DFT results

wurtzite InP (P63mc) was studied in PET-OMat-S+D3(BJ) (machine-learned potential), where its compression modulus equals 64 GPa. Experimentally, InP (F-43m) has a bulk modulus of 71 GPa (from measured elastic constants). Within DFT (PBEsol), palladium is found to have a compression modulus of 205 GPa. Experimentally, it has a bulk modulus of 190 GPa (powder, X-ray diffraction in a diamond anvil cell to 80 GPa). Within PET-OMAD-S (machine-learned potential), ordered Ga2P0.5Sb0.5Bi (No. 121) is found to have a compression modulus of 50 GPa. ordered Ge0.2Si0.8C (No. 160) was studied in SevenNet-0 (machine-learned potential), where its compression modulus equals 202 GPa. Within DFT-LDA, GeGa2Te4 (No. 166) is found to have a compression modulus of 40 GPa. Mg2Zn2STe3 (Pm) was studied in PET-OMAD-S (machine-learned potential), where its compression modulus equals 44 GPa. cesium germanium trichloride (No. 160) was studied in PBEsol+D3 (remark: doubtful: this method may have relaxed the cell to another structure than the given one), where its compression modulus equals 27 GPa. Within PET-OMat-S (machine-learned potential), Al3Rh (No. 221) is found to have a compression modulus of 139 GPa.